Computed values

| compound | space group | case | functional | remark | result | observed |
|---|---|---|---|---|---|---|
| LaIrGe2 | - | film, in (001) orientation,, thickness ≈ 9 Å, Ni substituted for the outermost Ir | r2SCAN | - | calculated bandgap 0.0 eV | - |
| orthorhombic CaVO3(100) | - | 8.0-Å-thick slab | HISS | - | net magnetization 0.2 Bohr magnetons per atom | - |
| quadruple perovskite CaCu3Mn4O12 | Im-3 | Bi substituting for Mn, 1 in 8 | PBEsol+DMFT | - | largest long-lived d-shell local moment in the paramagnetic state 3.082 μ_B; largest instantaneous d-shell magnetic moment 3.275 μ_B | - |
| BaSr15 | P4/mmm | neutral Sr vacancy (site 3 of 7), 32-atom cell | r2SCAN | - | mean radial shift ⟨Δr⟩ of the defect's first neighbours (negative if inward) -0.032 Å; greatest distance moved by any host atom 0.069 Å | - |
| tetragonal Ta4AlSi | I422, tetragonal | - | HSE06 | doubtful: it includes the strain energy of another functional's geometry | formation enthalpy -0.5 eV per atom | - |
| rhombohedral Ni6CoCu2In6 | R-3, rhombohedral | - | PET-OMat-S (machine-learned potential) | - | compression modulus 106 GPa | - |
| rhombohedral RbZn2BO3Br2 | R32, rhombohedral | - | HSE06 | - | lattice parameter along the a axis 4.994 Å; length of lattice vector c 29.80 Å | a = 4.982, c = 29.2 Å (single crystal, 293 K, single-crystal X-ray diffraction) |
| tetragonal W2IrRh(110) | P4/mmm, tetragonal | 5.8-Å-thick slab | r²SCAN+SOC | - | N(E) within ~0.2 eV of E_F 0.844 states/eV per atom | - |
| orthorhombic ordered CoGa0.25Al0.75 | Pmmm, orthorhombic | Ge substituting for Al (site 2 of 2), on 1 of 12 sublattice sites | PBEsol | - | energy of substitution 0.8 eV | - |
| BeO | P42/mnm | As substituting for Be, 1 in 16 | r²SCAN+D4 | doubtful: it includes the strain energy of another functional's geometry | energy of substitution 9.5 eV | - |
| hexagonal Au4Ag7 | P-6m2, hexagonal | neutral Au-on-Ag antisite (11-fold site), supercell of 33 atoms, under gold-rich conditions | PET-OMat-S (machine-learned potential) | - | formation energy 0.0 eV | - |
| Sr2LaIr6Si6 | Fmmm | - | PBEsol | doubtful: it relaxed to a cell whose proportions differ from the given one's by over 8% | calculated bandgap 0.0 eV | - |